DFT results

crystal & symmetry & case & theory & computed VBM–CBM gap [eV] & observed \\
\hline
BaWF$_{6}$ & #225 & +2% uniaxial strain along [001], other dimensions held & DFT (r2SCAN) & 0.00 & - \\
TaTiCN & #44 & - & DFT (r2SCAN) & 0.00 & - \\
ScZnGaSi & #47 & - & hybrid DFT (HSE06) & 0.00 & - \\
InPd & #194 & on the lattice of InCu & optB88-vdW & 0.00 & unstrained InPd (B2, Pm-3m): band gap 0 eV (a metal, no gap) \\
Ag$_{3}$SF & #146 & - & PBEsol+D3 & 0.57 & - \\
Cs$_{2}$MgCdAs$_{2}$ & #115 & - & hybrid DFT (HSE06) & 1.22 & - \\
MgHg3S2Se2 & R3m & on the lattice of MgCd3S2Se2 & DFT (PBEsol) & 0.00 & - \\
Ba$_{2}$ZrPdO$_{6}$ & #225 & - & mBEEF & 1.62 & - \\
CaPdCuGa2 & I-4m2 & - & hybrid DFT (HSE06) & 0.00 & - \\
dibarium germanate & #139 & - & TASK & 4.03 & - \\
titanium orthosilicate & #186 & - & evGW0@r2SCAN & 7.45 & - \\
AuAgIn$_{3}$Sn & #25 & at 4.5 GPa & hybrid DFT (HSE06) & 0.00 & - \\
MgTiIrAl & #216 & - & GW (G₀W₀@PBE) & 1.48 & - \\
AuInAt$_{4}$ & #82 & on the lattice of AgInAt4 & DD-RSH-CAM & 2.26 & - \\
PbGe$_{3}$Si$_{2}$N$_{8}$ & #160 & - & DFT (PBEsol) & 1.64 & - \\
LaCu$_{2}$BiO$_{2}$Se$_{2}$ & #99 & +0.5% biaxial strain in the (100) plane & hybrid DFT (HSE06) & 0.98 & - \\
CaAg$_{4}$P$_{2}$ & #65 & +1.6% biaxial strain in the (001) plane & hybrid DFT (HSE06) & 0.00 & - \\
MgZn2O3 & P3m1 & +2% biaxial strain in the (0001) plane & r2SCANh & 2.60 & MgZn2O3 (alloy, P63mc): band gap 3.99 eV (film, optical transmission) \\
CdIn$_{2}$SiO$_{6}$ & #146 & - & DFT (r2SCAN) & 2.02 & - \\
r-BN & R3m & +2% uniaxial strain along [11-20] & LDA (VWN) & 3.83 & unstrained BN (3-layer polytype, R3m): optical gap 5.95 eV (8 K, micro-photoluminescence) \\
C$_{3}$Si$_{5}$ & #160 & - & hybrid DFT (HSE06) & 0.00 & - \\
Cr3IrN & Pm-3m & - & hybrid DFT (HSE06) & 0.00 & - \\
LiMg$_{3}$Zn$_{6}$Al$_{2}$ & #160 & - & DFT (PBEsol) & 0.00 & - \\
PtCd$_{5}$ & #65 & - & hybrid DFT (HSE06) & 0.00 & - \\
SrPdH$_{4}$ & #71 & +3% shear strain between [001] and [100] & hybrid DFT (HSE06) & 2.35 & - \\
Rb$_{2}$HgSe$_{2}$ & #139 & on the lattice of K2HgSe2 & evGW@r2SCAN & 3.87 & - \\
tungsten hemiboride & #140 & +4.5% uniaxial strain along [100], other dimensions held & DFT (r2SCAN) & 0.00 & unstrained W2B (I4/mcm): band gap 0 eV (a metal, no gap) \\
C40 chromium disilicide & - & - & DFT-LDA & 0.29 & band gap 0.3 eV (approximate) \\
vanadium(IV) oxide & #225 & - & DFT-LDA & 0.00 & VO2 (monoclinic M1, P21/c): band gap 0.7 eV (approximate, insulating phase below 68 C) \\
SiGeCl$_{4}$ & #31 & - & GW (G₀W₀@HSE06) & 4.10 & - \\
Mg$_{2}$Zn$_{2}$S$_{3}$Se & #6 & -0.8% uniaxial strain along [010] & hybrid DFT (HSE06) & 3.36 & - \\
W$_{3}$Te$_{5}$Se & #8 & on the lattice of W3Te5S & PBE0-1/3 & 2.37 & - \\